{"compound": "wurtzite gallium arsenide", "space_group": "P63mc", "system": "(10-10) surface, 13.9 Å film", "method": "LDA", "calculated band gap [eV]": 0.70, "measured": "bulk GaAs (zincblende, F-43m): band gap 1.42 eV (300 K, spectroscopic ellipsometry)"}